First-principles data

According to MACE-MPA-0 (machine-learned potential), trigonal LuBiIn$_2$O$_6$ (space group P-3m1) has a bulk modulus of 142 GPa. At the GFN1-xTB (tight binding) level, fluorite-type CoSi2 (space group Fm-3m) (+2% uniaxial strain along [111]) shows an E$_{strained}$ − E$_{unstrained}$ of 2.353 meV/atom and a uniaxial normal stress (compression negative) of 2.638 GPa. According to PBE+U, NaCo₂Ga₃O₈ (space group Pmna) has an enthalpy of formation of -1.8 eV/atom. At the GGA-PBEsol level, SiGe (space group Pmma) shows an average volume per atom of 21 Å3/atom. According to GGA-PBEsol, orthorhombic BaPbZr$_2$O$_6$ (space group Amm2) ((001) in-plane biaxial strain of +1.2%) has an average volume per atom of 15 Å3/atom. At the GGA-PBE level, tetragonal Hf$_2$ZrSiO$_8$ (space group P-4m2) (lattice fixed to that of Hf$_2$ZrTiO$_8$) (remark: doubtful) shows a hole eff. mass (directional harmonic avg.) of 2.421 m₀. According to GGA-PBEsol, monoclinic Mn$_2$Fe$_2$Co (space group Cm) ((001) in-plane biaxial strain of +1.2%) (remark: doubtful) has an average volume per atom of 10 Å3/atom. At the GGA-PBEsol level, Cd1 Cs1 F3 (space group Pm3̄m) (keeping the CsMgF₃ lattice) (remark: without LO-TO splitting) shows a top zone-centre optical mode of 581 cm-1. According to r²SCAN, a two-dimensional crystal of manganese chloride (MnCl$_2$) has a total magnetic moment per atom of 1.7 μB/atom. At the r²SCAN+rVV10 level, cubic LaCoO3 (space group Pm-3m) (at 7.5 GPa) shows a density of states N(E) averaged over approximately E$_F$ ± 0.2 eV of 0.792 states/eV per atom and a spin polarisation near the Fermi level of -80.60 %. At the HSE06@PBE level, rhombohedral Li$_7$TaO$_6$ (space group R3) (-1.5% axial strain in the [0001] direction) shows a computed minimum vertical band gap of 6.743 eV. According to SevenNet-0 (machine-learned potential), ScAlN2 (space group C2/m) has an average volume per atom of 12 Å3/atom. According to GGA-PBE, monoclinic Mn$_5$Ga$_3$Al$_2$ (space group C2/m) has a density of states at the Fermi level of 0.492 states/eV per atom, a spin polarisation near the Fermi level of -33.21 % and a maximum site-projected spin moment of 2.496 Bohr magnetons. At the r²SCAN+rVV10 level, trigonal TiSSe (space group P3m1) (lattice fixed to that of SnSSe) shows a computed minimum vertical band gap of 0.373 eV. At the SevenNet-l3i5 (machine-learned potential) level, hexagonal SrAuBi (space group P6$_3$/mmc) ((10-10) in-plane biaxial strain of +0.5%) shows an E$_{strained}$ − E$_{unstrained}$ of 0.206 meV/atom and a half-trace of the in-plane stress tensor (compression negative) of 0.210 GPa. According to GGA-PBEsol, tetragonal Ge$_5$SiN$_8$ (space group I-4) (remark: doubtful) has a hole eff. mass (directional harmonic avg.) of 1.427 m₀. At the rev-vdW-DF2 level, trigonal PbBeS$_2$ (space group P3m1) shows an average volume per atom of 21 Å3/atom. At the PET-OMAD-S (machine-learned potential) level, cubic LiPd$_2$Pb (space group Fm-3m) shows an average volume per atom of 16 Å3/atom. As measured, it has a volume of 16.26 Å³/atom (diffraction). At the HSE06@PBE level, a two-dimensional crystal of HfZrSiGeTe$_8$ (uniaxial ε = -1% along the shortest lattice translation) shows a computed minimum vertical band gap of 1.299 eV. At the PET-OMat-S+D3(BJ) (machine-learned potential) level, rock-salt strontium selenide (space group Fm-3m) shows an average volume per atom of 30 Å3/atom. In the lab, it shows a volume of 30.23 Å³/atom (diffraction). According to SevenNet-l3i5 (machine-learned potential), monoclinic SrC$_2$N$_2$O$_2$ (space group C2/c) has an arithmetic mean of the Voigt and Reuss shear moduli of 14.95 GPa, an E$_{VRH}$ of 38.57 GPa, an isotropic Poisson ratio (VRH) of 0.290, a longitudinal sound velocity v$_l$ (polycrystalline) of 4.374 km s⁻¹, a polycrystalline shear wave velocity of 2.378 km s⁻¹ and a Debye temperature (elastic) of 317.4 K. According to PET-MAD-S 1.6+D3(BJ) (machine-learned potential), tetragonal CaIn$_2$Se$_4$ (space group I-4) has a second-order elastic constant C$_{11}$ of 68.59 GPa, a second-order elastic constant C$_{12}$ of 19.18 GPa, a second-order elastic constant C$_{13}$ of 20.78 GPa, a second-order elastic constant C$_{33}$ of 17.38 GPa and a second-order elastic constant C$_{44}$ of 11.36 GPa. At the GGA-PBEsol level, trigonal Ge$_3$SSe$_2$ (space group P-3m1) shows a bulk modulus of 68 GPa. According to GGA-PBE, hexagonal lanthana (space group P-3m1) (under an applied pressure of 9 GPa) has an average volume per atom of 16 Å3/atom. In the lab, La2O3 (Ia-3) at ambient pressure shows a volume of 18.62 Å³/atom (diffraction). At the SevenNet-l3i5 (machine-learned potential) level, tetragonal HfZrNbN$_3$ (space group I4mm) ((001) in-plane biaxial strain of +1.6%) shows an average volume per atom of 12 Å3/atom. According to GGA-PBE, cubic HfZr$_3$S$_8$ (space group P-43m) (remark: doubtful) has a hole eff. mass (directional harmonic avg.) of 0.676 m₀. According to r²SCAN, trigonal Co$_7$Ir$_3$ (space group P3m1) has a density of states N(E) averaged over approximately E$_F$ ± 0.2 eV of 0.808 states/eV per atom, a spin polarisation near the Fermi level of -44.17 % and a maximum site-projected spin moment of 2.077 Bohr magnetons. At the GGA-PBE level, orthorhombic titanium monosulfide (TiS) (space group Cmcm) shows a density of states N(E) averaged over approximately E$_F$ ± 0.4 eV of 0.622 states/eV per atom. According to vdW-DF-C09, CuAu-I ordered InGaAs$_2$ (space group P-4m2) ((001) in-plane biaxial strain of -0.75%) (remark: without LO-TO splitting) has a top zone-centre optical mode of 241 cm-1. At the DFT-LDA level, rhombohedral CaCdF$_4$ (space group R-3m) (+2.25% (10-10) biaxial strain, out-of-plane dimension fixed) (remark: doubtful) shows a hole eff. mass (directional harmonic avg.) of 3.646 m₀. According to MACE-MPA-0 (machine-learned potential), H₂HgSnO₄ (space group Pmc2₁) (remark: without LO-TO splitting) has a top zone-centre optical mode of 2867 cm-1. According to GGA-PBEsol, tetragonal tantalum phosphide (TaP) (space group I4$_1$md) has a density of 11.38 g/cm³, an average nearest-neighbor distance of 2.511 angstrom, an a-axis lattice constant of 3.311 angstrom, a length of lattice vector c of 11.29 angstrom and a mean distance d$_{avg}$ of the 6 nearest atoms from the P site of 2.517 angstrom. As measured, it has a density of 11.15 g/cm³ (tetragonal) and a = 3.318, c = 11.339 Å (295 K, powder X-ray diffraction).